First-principles data

[r²SCAN] VCrAl2 in No. 225: E_form = -0.27 eV/atom
[r2SCAN+rVV10] Ba2PtIn2BiAs2 in No. 156: E_form = -0.77 eV/atom
[r²SCAN] ordered Hf0.5Ti0.5O2 in No. 29: E_form = -3.51 eV/atom; vs experiment: HfTiO4 (orthorhombic alpha-PbO2 type, disordered, Pbcn): formation enthalpy = -2034 kJ/mol (powder, 298 K, oxide-melt solution calorimetry with tabulated oxide enthalpies)
[r²SCAN] CsSrLaNi6P6 in No. 129: E_form = -0.83 eV/atom
[r2SCANh] ZnTiMoO6 in R3: E_form = -2.35 eV/atom
[r²SCAN] NaLi3Ag2BiSb in No. 115: E_form = -0.42 eV/atom
[HSE06+D3] Cu2SbI2 in No. 160: E_form = -0.16 eV/atom
[r2SCAN+rVV10] TiGeO4 in P21212: E_form = -2.60 eV/atom
[r²SCAN] Li11O6 in No. 194: E_form = -1.88 eV/atom
[r²SCAN] Ru4Ga4Ge4Si in No. 64: E_form = -0.26 eV/atom
[r2SCAN+rVV10] Ga3Al6Sb5As4 in No. 5: E_form = -0.36 eV/atom
[r²SCAN] L12 Ni3Ge: E_form = -0.24 eV/atom; vs experiment: formation enthalpy = -117 kJ/mol
[r²SCAN] KMnTe2 in I-4m2: E_form = -0.74 eV/atom
[r2SCAN+U] Mg2Ni3O8 in P63mc: E_form = -1.42 eV/atom
[PBE0] FeAlBP3O12 in No. 147: E_form = -2.43 eV/atom
[r2SCAN+rVV10] Sr3PbSe2S2 in P4/mmm: E_form = -1.99 eV/atom
[r2SCAN+rVV10] Ba3O2Te in Pmmn: E_form = -2.54 eV/atom
[r2SCAN+rVV10] InTaF6 in No. 148: E_form = -3.15 eV/atom
[r2SCAN+rVV10] CsPb2F6 in No. 225: E_form = -2.50 eV/atom
[r²SCAN] Nb3CuB3 in No. 63: E_form = -0.63 eV/atom
[r²SCAN] Fe3AlTe2 in No. 194: E_form = -0.11 eV/atom
[r2SCAN+rVV10] Sr4SnTe5 in C2/m: E_form = -1.66 eV/atom
[r2SCAN+rVV10] TiNb2 in No. 11: E_form = 0.03 eV/atom
[r²SCAN] NaSn6As7 in No. 148: E_form = -0.09 eV/atom
[r²SCAN] Li2PdAu in No. 123: E_form = -0.50 eV/atom
[r²SCAN] CaZnAsP in No. 12: E_form = -0.80 eV/atom
[r²SCAN] TiOsSi6 in No. 148: E_form = -0.03 eV/atom
[r²SCAN] Sc3BN in R-3m: E_form = -1.11 eV/atom
[r²SCAN] ZnGe(BO3)2 in R-3: E_form = -2.16 eV/atom
[r²SCAN] LuRhGe2 in No. 62: E_form = -0.79 eV/atom
[r²SCAN] HgCdP4 in Pc: E_form = -0.11 eV/atom
[r2SCAN+D4] NbH in R-3m: E_form = -0.18 eV/atom